DFT results

OFR2 gives HfCuGeSi (P4/nmm, no. 129) a volume of 15.4 Å³ per atom.

rVV10 predicts that C14H14Cl2CdN2O (P-1) has a volume of 10.9 Å³ per atom. When it is measured, the volume is 11.64 Å³/atom (293 K, diffraction).

PBEsol gives Sc2CO (R-3m) a formation energy of -1.86 eV per atom.

PBEsol gives FeNi12Ag3 (P4/mmm, no. 123) a density of 9.716 g/cm³, a mean distance to the nearest neighbour of 2.503 Å, a lattice constant a of 3.594 Å, a lattice constant c of 14.34 Å and a mean distance from the Fe site to its 12 nearest neighbours of 2.473 Å.

r2SCAN gives WAsBi (I4/mmm) a calculated band gap of 0.00 eV.

GW (G0W0@r2SCAN) gives TlVBr6 (F-43m, no. 216) an onset of strong absorption (10 per μm) of 2.185 eV, a reflectance at 589 nm of 31.28 %, a refractive index at 589 nm of 3.511, an extinction coefficient at 589 nm of 0.293, a refractive index at 193 nm of 2.254 and an extinction coefficient at 193 nm of 1.434.

LDA gives Sc3BiN (Pm-3m) (remark: doubtful: it includes the strain energy of another functional's geometry) a formation energy of -1.26 eV per atom.

r2SCAN gives Ca2H3Br (P-3m1, no. 164) a volume of 15.1 Å³ per atom.

PBEsol+DMFT gives Cu2MoCl6 (R-3, no. 148) (+1.5% biaxial strain in the (0001) plane, other dimensions held) a calculated band gap of 0.00 eV.

MACE-MPA-0 (machine-learned potential) gives Ba7Y3S2 (Cmmm, no. 65) a bulk modulus of 18 GPa.

r2SCAN gives Y6CP2S3 (C2/m, no. 12) (+4.5% shear strain between [100] and [010]) a density of states within about 0.4 eV of the Fermi level of 0.250 states/eV per atom, an energy relative to the unstrained cell of 7.473 meV/atom and a shear stress of 2.514 GPa.

PET-OMat-S (machine-learned potential) gives Ce5P4S (Immm, no. 71) a shear modulus (Hill average) of 44.26 GPa, a Young's modulus (Hill average) of 109.4 GPa, a Poisson's ratio (Hill average) of 0.235, a longitudinal speed of sound in a polycrystal of 4.656 km/s, a transverse speed of sound in a polycrystal of 2.739 km/s and an elastic Debye temperature of 312.9 K.

PBEsol predicts that CoAgSn6 (R-3, no. 148) has a lowest optical phonon at the zone centre (negative if imaginary) of 31.66 cm⁻¹.

SevenNet-0 (machine-learned potential) predicts that MgCu2-type ErAl2 has a volume of 19.9 Å³ per atom.

PET-OMat-S (machine-learned potential) gives MnFePdNi (Pmmm, no. 47) an elastic Debye temperature of 357.3 K.

PBEsol+DMFT predicts that W2V2STe7 (P3m1) (+1% biaxial strain in the (0001) plane) has a largest lasting moment of a d shell in the paramagnet of 0.798 μB, a largest instantaneous moment of a d shell of 2.025 μB and a mass enhancement of the quasiparticles of 1.783.

r2SCAN+D3(BJ) predicts that laitakarite (Bi4Se3) (R-3m, no. 166) (+2.4% uniaxial strain along [11-20]) has a volume of 30.8 Å³ per atom. As measured, unstrained Bi4Se3 (R-3m) has a volume of 30.08 Å³/atom (diffraction).

HSE06 predicts that Al7P3As3Sb (Imm2) has a calculated smallest direct gap of 1.605 eV.

PBEsol predicts that Li7VO6 (R3, no. 146) has a formation energy of -2.08 eV per atom.

PET-MAD-S 1.6 (machine-learned potential) gives WAu4 (I4/m) (-1% uniaxial strain along [100]) a volume of 17.1 Å³ per atom.

MS-B86bl gives K2MnGeF6 (R-3, no. 148) (+2% biaxial strain in the (0001) plane) a largest spin moment on one atom of 4.600 μB.

PBEsol predicts that CuAgBiF8 (Cm, no. 8) (-0.75% uniaxial strain along [100]) has a volume of 15.0 Å³ per atom.

MACE-MPA-0 (machine-learned potential) gives NiCu2 (Cmcm, no. 63) a formation energy of 0.02 eV per atom.

HSE06 predicts that alpha′-Ga2S3 (Cc, no. 9) (+1.2% biaxial strain in the (001) plane) has a volume of 22.5 Å³ per atom. As measured, unstrained Ga2S3 (Cc) has a volume of 21.34 Å³/atom (294 K, diffraction).

ωB97X predicts that C10H7Sb3 (P-1, no. 2) has a calculated band gap of 5.49 eV.

PET-MAD-S 1.6 (machine-learned potential) gives In4AlGa5As8Bi2 (C2, no. 5) (+2.25% shear strain between [010] and [100]) an energy relative to the unstrained cell of 1.620 meV/atom and a shear stress of 0.881 GPa.

LDA predicts that Pd3Al (Pm-3m) (remark: doubtful: it includes the strain energy of another functional's geometry) has a formation energy of -0.62 eV per atom.

LDA predicts that YGaAl2N4 (C2/m, no. 12) (remark: doubtful: it includes the strain energy of another functional's geometry) has a formation energy of -1.26 eV per atom.

LDA+U predicts that RbFeF6 (R-3m, no. 166) (spins parallel) has a net magnetic moment of 0.38 μB per atom.

HSE06 gives LaAuO2 (Pnnm, no. 58) (+1.5% biaxial strain in the (010) plane) a lattice constant a of 5.657 Å, a lattice constant b of 6.387 Å, a lattice constant c of 3.866 Å, a density of 8.747 g/cm³, a mean distance to the nearest neighbour of 2.119 Å and a shortest distance from Au to its first shell of neighbours of 2.001 Å.

r2SCAN+rVV10 gives TiSnPtTe6 (Cm, no. 8) (-2.4% biaxial strain in the (010) plane) a longest distance from Sn to its first shell of neighbours of 2.930 Å and a strain normal to the (010) plane of 1.133 %.

r2SCAN+rVV10 gives Ba2TiNbO6 (P4/mmm) a density of states within about 0.2 eV of the Fermi level of 0.213 states/eV per atom.